DFT results

Calculations on tetragonal Ba2InNbO6 (P4/mmm) (+3% biaxial strain in the (001) plane) with revPBE yield a hole mass (harmonic mean over directions) of 0.708 m_e. Calculations on FeCoPd (P3m1) with MACE-MPA-0 (machine-learned potential) (remark: without LO-TO splitting) yield a highest zone-center phonon frequency of 240 cm-1. Calculations on orthorhombic RhS2 (Pnnm) with SevenNet-l3i5 (machine-learned potential) yield a volume of 17 Å³/atom. Experiment gives RhS2 (Pa-3) a volume of 14.40 Å³/atom (diffraction). With DFT (PBE), we obtain for TaNbS5 (Imma) (at 0.5 GPa) (remark: doubtful: the average over energy may be far from the value at the Fermi level itself, and can even change the other way) a density of states within about 0.4 eV of the Fermi level of 0.419 states/eV per atom. With GW (G0W0 from PBEsol), we obtain for rhombohedral Al2PSb (R3m) (at 4 GPa) a calculated band gap of 0.9 eV. With HSE06@PBE, we obtain for a 2D sheet of GeS an electron affinity of 2.9 eV. With DFT (PBEsol), we obtain for tetragonal ScCrGa2 (P4/mmm) (remark: not the ground state) a density of 6.264 g/cm³, a mean distance to the nearest neighbour of 2.677 Å, a lattice constant a of 3.010 Å, a lattice constant c of 6.915 Å and a mean distance from the Cr site to its 12 nearest neighbours of 2.741 Å. With PBE+U, we obtain for orthorhombic Ba5VSn4O15 (Cmmm) a largest spin moment on one atom of 1.140 μB. Calculations on tetragonal ScGa2AlN4 (P-42m) with SevenNet-l3i5+D3(BJ) (machine-learned potential) (remark: without LO-TO splitting) yield a highest zone-center phonon frequency of 703 cm-1. With MACE-MPA-0 (machine-learned potential), we obtain for tetragonal WSi2 (I4/mmm) (-3% uniaxial strain along [100], other dimensions held) an energy relative to the unstrained cell of 20.75 meV/atom and a uniaxial stress, positive in tension of -16.46 GPa. With GFN1-xTB (tight binding), we obtain for Ag (Im-3m) an energy relative to the hcp structure of 34.08 meV/atom. Calculations on B2 NbRu (Pm-3m) with DFT (PBEsol) yield a formation energy of -0.1 eV/atom. Calculations on rhombohedral GaInAsSb (R3m) (+1.5% uniaxial strain along [0001]) with DFT-LDA yield an energy relative to the unstrained cell of 1.829 meV/atom and a uniaxial stress, positive in tension of 1.479 GPa. With DFT (PBE), we obtain for ilmenite-type MnTiO3 a largest spin moment on one atom of 4.664 μB. In the lab, MnTiO3 (R-3) shows an ordered moment of 4.55 μB (trigonal, for Mn, 4.2 K). Calculations on trigonal MgCd2ZnO4 (P3m1) (-4.5% biaxial strain in the (0001) plane) with MACE-MPA-0+D3(BJ) (machine-learned potential) yield a volume of 13 Å³/atom. With MACE-MPA-0 (machine-learned potential), we obtain for trigonal Ag2GaAlO4 (P-3m1) a volume of 12 Å³/atom. With mBJ, we obtain for InGa2AlSb4 (Pm) a mean electron effective mass of 0.04 m_e. With DFT (PBEsol), we obtain for monoclinic Ni8SiGe7 (Pm) a shortest distance from Ni to its first shell of neighbours of 2.266 Å and a longest distance from Ni to its first shell of neighbours of 2.846 Å. With HSE06@PBE, we obtain for rhombohedral SnGeSeTe (R3m) (+3.38% shear strain between [0001] and [1-100]) a calculated band gap of 0.6 eV. With DFT (PBE), we obtain for tetragonal RhCuAl2 (P4mm) (+2% biaxial strain in the (001) plane, other dimensions held) a calculated band gap of 0.0 eV. Calculations on monoclinic Mn3SSe2 (C2/m) (+3% biaxial strain in the (010) plane) with DFT (PBEsol) yield a volume of 18 Å³/atom. With PET-OMAD-S+D3(BJ) (machine-learned potential), we obtain for trigonal Mo2S3Se (P3m1) a volume of 17 Å³/atom. Calculations on monoclinic AlTaO4 (C2/m) (-2.25% uniaxial strain along [010], other dimensions held) with DFT (PBEsol) (remark: doubtful) yield a mean electron effective mass of 1.22 m_e. Calculations on monoclinic Ge4Se3Te (Pm) with DFT-LDA yield a mean electron effective mass of 0.22 m_e. With DFT (PBE), we obtain for α-quartz GeO2 (P3221) (+1% biaxial strain in the (10-10) plane) a calculated band gap of 3.2 eV. In the lab, unstrained GeO2 (hexagonal, quartz type, P3121) shows a band gap of 6.6 eV. Calculations on tetragonal ScNbO4 (P-4m2) with DFT (PBE) yield a lattice constant a of 3.516 Å, a lattice constant c of 5.266 Å, a density of 5.149 g/cm³, a mean distance to the nearest neighbour of 2.015 Å, a shortest distance from O to its first shell of neighbours of 1.974 Å and a longest distance from O to its first shell of neighbours of 2.056 Å. With PET-OMat-S (machine-learned potential), we obtain for orthorhombic Hf2ZrRuN4 (Pmmm) a formation energy of -1.2 eV/atom. Calculations on monoclinic Co2GeSi (P2_1) (+4.5% uniaxial strain along [100]) with DFT (PBE) yield an energy relative to the unstrained cell of 13.09 meV/atom and a uniaxial stress, positive in tension of 7.479 GPa. With WC, we obtain for tetragonal MoAl2 (I4/mmm) a density of states within about 0.2 eV of the Fermi level of 0.919 states/eV per atom and a mean Fermi velocity of 3.051 10⁵ m/s. With DFT (PBE), we obtain for AlYO3 (P3m1) (+2% biaxial strain in the (0001) plane) a volume of 13 Å³/atom. In experiments on unstrained AlYO3 (P63/mmc), the volume is 12.34 Å³/atom (diffraction). With CHGNet 0.3.0 (machine-learned potential), we obtain for trigonal MgZnTe2 (P3m1) (+1.6% biaxial strain in the (0001) plane) an energy relative to the unstrained cell of 2.633 meV/atom and a mean in-plane stress, positive in tension of 0.799 GPa. With PW91, we obtain for orthorhombic TiHfSi4 (F222) a formation energy of -0.5 eV/atom.